{"formula": "CoReO4", "sg": "Cmmm", "xc": "r2SCAN+U", "compression modulus [GPa]": 181}
{"formula": "Li₂Cu₂HfS₄", "sg": "No. 12", "xc": "DFT (r2SCAN)", "mh* along b [m_0]": 0.39, "hole band mass in a direction inclined at 9° to [100] [m_0]": 2.0, "m* of holes at 9° from the normal to (001) [m_0]": 9.7}
{"formula": "YScZn17", "sg": "R3m", "xc": "DFT (r2SCAN)", "DOS(EF) [per eV per atom]": 0.22}
{"formula": "Ag₆SiO₄(SeO₄)", "sg": "No. 141", "xc": "DFT (r2SCAN)", "average Ag Bader charge [e]": 0.63, "average Si Bader charge [e]": 3.29, "average Se Bader charge [e]": 2.92, "average O Bader charge [e]": -1.25}
{"formula": "RhTiF6", "sg": "P-1", "xc": "r2SCAN+U", "Curie–Weiss θ [K]": -17}
{"formula": "Ta₅W₄", "sg": "No. 139", "xc": "DFT (r2SCAN)", "Drude plasma energy ħΩ_p [eV]": 5.85, "root-mean-square Fermi velocity [×10⁵ m/s]": 5.25, "ρ·λ [×10⁻¹⁶ Ω m²]": 8.40, "smallest principal plasma frequency [eV]": 5.22, "plasma frequency along the direction where it is highest [eV]": 6.94, "resistivity scaling figure of merit ρλ for the best axis [×10⁻¹⁶ Ω m²]": 6.03}
{"formula": "KEuSiS₄", "sg": "No. 11", "xc": "hybrid DFT (HSE06)", "calculated E_gap [eV]": 0.31, "expt.": "KEuSiS4 (P21): band gap 1.72 eV"}
{"formula": "yttrium(III) telluride", "sg": "No. 166", "xc": "r2SCAN+rVV10 shifted to the HSE06 gap", "calculated offset of the absorption onset above the band gap [eV]": 0.77, "threshold energy for direct absorption of 10 per micrometer [eV]": 2.43, "α_direct at λ = 589 nm [per μm]": 0.00, "ideal solar cell efficiency for a 0.5 μm thick absorber with direct absorption only [%]": 10.0}
{"formula": "YCoF₅", "sg": "No. 15", "xc": "r2SCAN+U", "compression modulus [GPa]": 96}
{"formula": "YAuTe₂", "sg": "No. 8", "xc": "r2SCAN+rVV10", "electron effective mass m* [m_0]": 0.48}
{"formula": "ordered Mg₀.₂Hg₀.₈S", "sg": "No. 119", "xc": "hybrid DFT (HSE06)", "calculated minimum direct band gap [eV]": 0.96, "calculated SOC-corrected band gap [eV]": 0.93, "calculated smallest same-k valence-to-conduction gap with SOC [eV]": 0.93}
{"formula": "Sc₄Ag", "sg": "No. 139", "xc": "DFT (r2SCAN)", "real part of the dielectric constant at a wavelength of 633 nm": -0.78, "Im(ε) at 633 nm": 13}
{"formula": "Pb5(PO4)3Cl", "sg": "P63/m", "xc": "DFT (r2SCAN)", "me* (∥ ab) [m_0]": 0.71, "electron m* (∥ c) [m_0]": 0.64}
{"formula": "CaLaAu₂Sb₂", "sg": "No. 194", "xc": "r2SCAN+rVV10", "calculated E_gap [eV]": 0.00}
{"formula": "KAuH₂", "sg": "No. 62", "xc": "DFT (r2SCAN)", "formation enthalpy [eV atom⁻¹]": -0.29}
{"formula": "ZrMnZn₁₇", "sg": "No. 160", "xc": "r2SCAN with spin–orbit coupling", "magnetic anisotropy constant K [MJ/m³]": -0.020, "MAE [meV per magnetic atom]": -0.035, "spin part of the magnetisation [T]": 0.17}